Calculated properties

| Formula | Symmetry | Case | Theory | Result | observed |
|---|---|---|---|---|---|
| trigonal In5AlAs6 | P3m1 | uniaxially strained by -0.75% along [1-100] | r²SCAN | lattice parameter a 4.236 angstrom; cell parameter along the c axis 21.06 angstrom; ρ_calc 5.304 g/cm^3; avg. NN distance rNN 2.587 angstrom; smallest first-neighbour distance of indium 2.618 angstrom; maximum first-shell bond length around indium 2.659 angstrom | - |
| orthorhombic Ga3B2As5 | Imm2 | - | r²SCAN | lattice parameter a 3.729 angstrom; b lattice parameter 18.65 angstrom; cell parameter along the c axis 5.394 angstrom; ρ_calc 5.359 g/cm^3; avg. NN distance rNN 2.206 angstrom | - |
| tetragonal SrLi2SiTe4 | I-42m | (001) biaxial strain, ε = +2.4% | HSE06 | lattice parameter a 7.633 angstrom; cell parameter along the c axis 8.426 angstrom; ρ_calc 4.330 g/cm^3; avg. NN distance rNN 2.720 angstrom; smallest first-neighbour distance of strontium 3.474 angstrom; maximum first-shell bond length around strontium 3.617 angstrom | - |
| SnGeSi | P3m1 | +2% biaxial strain in the (0001) plane | r²SCAN | lattice parameter a 4.257 angstrom; cell parameter along the c axis 10.15 angstrom; ρ_calc 4.576 g/cm^3; avg. NN distance rNN 2.518 angstrom; smallest first-neighbour distance of silicon 2.349 angstrom; maximum first-shell bond length around silicon 2.607 angstrom | - |
| cubic VRhSb | F-43m | pressurized to 2.5 GPa | r²SCAN | lattice parameter a 6.014 angstrom; ρ_calc 8.415 g/cm^3; avg. NN distance rNN 2.604 angstrom; smallest first-neighbour distance of vanadium 2.604 angstrom; maximum first-shell bond length around vanadium 2.604 angstrom; ΔV/V0 -1.550 % | - |
| orthorhombic Zn3Se2Te | Imm2 | (001) biaxial strain, ε = -3% | r²SCAN | lattice parameter a 3.996 angstrom; b lattice parameter 11.97 angstrom; cell parameter along the c axis 5.997 angstrom; ρ_calc 5.575 g/cm^3; avg. NN distance rNN 2.465 angstrom; smallest first-neighbour distance of zinc 2.436 angstrom | - |
| Mg5CdZn4Sn2 | I4/mmm | +0.8% biaxial strain in the (001) plane | r²SCAN | lattice parameter a 4.461 angstrom; cell parameter along the c axis 23.66 angstrom; ρ_calc 5.170 g/cm^3; avg. NN distance rNN 2.895 angstrom; smallest first-neighbour distance of magnesium 2.831 angstrom; maximum first-shell bond length around magnesium 3.242 angstrom | - |
| NiCo | Fddd | - | r²SCAN | lattice parameter a 5.027 angstrom; b lattice parameter 5.025 angstrom; cell parameter along the c axis 6.727 angstrom; ρ_calc 9.196 g/cm^3; avg. NN distance rNN 2.447 angstrom; average bond length from Ni to its 12 closest atoms 2.469 angstrom | - |
| Rb2InBiCl6 | R3 | - | HSE06 | lattice parameter a 7.932 angstrom; cell parameter along the c axis 20.04 angstrom; ρ_calc 3.228 g/cm^3; avg. NN distance rNN 2.883 angstrom; average Cl nearest-neighbor distance 2.725 angstrom | - |
| Al4As3Sb | Pmm2 | - | r²SCAN | lattice parameter a 4.102 angstrom; b lattice parameter 8.214 angstrom; cell parameter along the c axis 5.796 angstrom; ρ_calc 3.864 g/cm^3; avg. NN distance rNN 2.487 angstrom; smallest first-neighbour distance of antimony 2.616 angstrom | - |
| In2S3 | R-3c | -3% biaxial strain in the (11-20) plane | HSE06 | lattice parameter a 6.492 angstrom; cell parameter along the c axis 17.14 angstrom; ρ_calc 5.042 g/cm^3; avg. NN distance rNN 2.518 angstrom; smallest first-neighbour distance of sulfur 2.508 angstrom; maximum first-shell bond length around sulfur 2.747 angstrom | unstrained In2S3 (R-3c): a = 6.561, c = 17.57 Å (diffraction); unstrained In2S3 (β, I41/amd): density 4.63 g/cm³ (300 K) |
| InAlP2 | C2/m | - | PBEsol | lattice parameter a 6.477 angstrom; b lattice parameter 3.721 angstrom; cell parameter along the c axis 6.387 angstrom; ρ_calc 4.668 g/cm^3; avg. NN distance rNN 2.577 angstrom; average bond length from Al to its 6 closest atoms 2.532 angstrom | - |
| beta1-Cu3Al | Fm-3m | - | r²SCAN | lattice parameter a 5.784 angstrom; ρ_calc 7.470 g/cm^3; avg. NN distance rNN 2.505 angstrom | a = 5.84 Å (DO_3) |
| monoclinic PbCl2 | P2_1/m | (100) biaxial strain, ε = +0.5% | HSE06 | lattice parameter a 5.547 angstrom; b lattice parameter 4.585 angstrom; cell parameter along the c axis 7.609 angstrom; ρ_calc 5.042 g/cm^3; avg. NN distance rNN 2.891 angstrom; smallest first-neighbour distance of lead 2.882 angstrom | unstrained PbCl2 (Pnma): density 5.85 g/cm³ (293 K) |
| trigonal ordered Mg0.25Cd0.75S | P3m1 | uniaxially strained by -1.5% along [0001] | r²SCAN | lattice parameter a 4.149 angstrom; cell parameter along the c axis 13.20 angstrom; ρ_calc 4.134 g/cm^3; avg. NN distance rNN 2.504 angstrom; smallest first-neighbour distance of magnesium 2.444 angstrom; maximum first-shell bond length around magnesium 2.485 angstrom | - |
| tetragonal ZnSnBi2 | I-42d | - | r²SCAN | lattice parameter a 6.505 angstrom; cell parameter along the c axis 13.12 angstrom; ρ_calc 7.203 g/cm^3; avg. NN distance rNN 2.777 angstrom; smallest first-neighbour distance of zinc 2.726 angstrom; maximum first-shell bond length around zinc 2.726 angstrom | - |